{"formula": "SiSe2", "sg": "Ibam", "xc": "PBE+D3", "volume [Å³ per atom]": 28.7, "measured": "volume 28.25 Å³/atom (diffraction)"}
{"formula": "D0a Cu3Al", "case": "+0.5% biaxial strain in the (010) plane", "xc": "DFT-PBE", "longest distance from Al to its first shell of neighbours [Å]": 2.629, "strain normal to the (010) plane [%]": -0.416}
{"formula": "Li2HfWSe6", "sg": "R3", "xc": "DFT-PBE", "hole mass (harmonic mean over directions) [m_e]": 0.920}
{"formula": "Co2 Pd1 Ru1 Si8", "sg": "R3m", "xc": "PET-OMat-S (machine-learned potential)", "volume [Å³ per atom]": 14.2}
{"formula": "GeCdS2", "sg": "P4/mmm", "xc": "rVV10", "volume [Å³ per atom]": 21.0}
{"formula": "SnGe3S2Se2", "sg": "Pm", "case": "-0.8% biaxial strain in the (001) plane", "xc": "rev-vdW-DF2", "lattice constant a [Å]": 4.414, "lattice constant b [Å]": 3.817, "lattice constant c [Å]": 10.96, "density [g/cm³]": 5.026, "mean distance to the nearest neighbour [Å]": 2.533, "shortest distance from Sn to its first shell of neighbours [Å]": 2.671}
{"formula": "Hf4 Pt1 S8 Se1 Te1", "case": "sheet, +0.75% biaxial strain in its plane", "xc": "HSE06@PBE", "theoretical smallest direct gap [eV]": 0.921}
{"formula": "Ba4 O15 Pb1 Sn5", "sg": "P4/mmm", "xc": "LAK", "electron effective mass [electron masses]": 0.24}